Calculated properties

Formula  Symmetry  System  Theory  Remark  Result  measured
As4 P1  Cm  Sb_As center (site 3 of 8), substituted fraction x = 1/24  PBEsol+D3(BJ)  -  electronic density of states near the Fermi level (within about 0.4 eV) 0.156 states/eV per atom  -
(100) Al4 Cu1 Zn1 surface  I422  slab thickness = 6.2 Å  DFT-PBEsol  -  computed energy gap 0.00 eV  -
matlockite PbFCl  -  -  RPBE  -  ΔEf -1.88 eV/atom  formation enthalpy -1.847 eV/atom (298 K)
(10-10) Al1 As2 In1 surface  P-3m1  slab thickness = 6.7 Å  PBEsol+D3(BJ)  doubtful: it includes the strain energy of another functional's geometry  γ_surf 0.99 J m⁻²  -
c-indium sesquioxide  -  V_In× center (site 1 of 2), 40-atom cell, O-rich growth conditions  MACE-MPA-0+D3(BJ) (machine-learned potential)  -  ΔEf 3.59 eV  -
(11-20) Hf1 Zr1 surface  P-6m2  slab thickness = 7.9 Å  DFT-PBEsol  -  average nearest-neighbour interatomic distance 2.997 angstrom; extent of the slab's atomic coordinates along the surface normal 6.090 angstrom; shortest interatomic distance 2.973 angstrom  -
W  Im-3m  -  MACE-MPA-0 (machine-learned potential)  -  volume 16.0 A^3/atom  volume 15.85 Å³/atom (298 K, diffraction)
GaAl2N3  Cm  Zn substituting for Ga (site 2 of 2), 1 in 6  DFT-PBE  -  cell parameter a 11.58 angstrom; cell parameter along the b axis 3.155 angstrom; c-axis length 7.500 angstrom; average distance from the impurity site to the 4 nearest atoms 2.026 angstrom; relative change in volume per atom 0.331 %  -
Br4 I2 Na2 Pd1  I4/mmm  -  DFT (LDA)  -  maximum zone-centre phonon frequency ω_max of the modelled cell 272.0 1/cm  -
S1 Se1 V1  P63mc  ultrathin sheet, layer count 2  DFT (LDA)  doubtful  work function φ 5.57 eV  -
(100) Al1 Ga4 P5 surface  Imm2  slab thickness = 5.8 Å  PBE0@PBE  -  computed energy gap 1.80 eV  -
Ge1 O4 Si1  P21212  Al_Ge center, substituted fraction x = 1/4  DFT-PBE  -  substitution energy E_sub -2.23 eV  -
(010) As1 Cd1 surface  Pbca  slab thickness = 7.8 Å  DFT-PBEsol  -  γ_surf 0.54 J m⁻²  -
MgGeO3 (magnesium metagermanate)  C2/m  (100) slab, slab thickness = 18.5 Å  DFT-PBEsol  -  computed lowest direct band-gap energy E_dir 2.894 eV  bulk MgGeO3 (Pbca): optical gap 5.68 eV (polycrystal, 295 K, diffuse reflectance)
(100) Ga3 Ta2 surface  P4/m  slab thickness = 15.8 Å  DFT-PBEsol  -  work function φ 4.30 eV  -
(100) Ge2 Hf1 Pt1 surface  Pmn21  slab thickness = 3.9 Å  rev-vdW-DF2  doubtful: it includes the strain energy of another functional's geometry  γ_surf 1.36 J m⁻²  -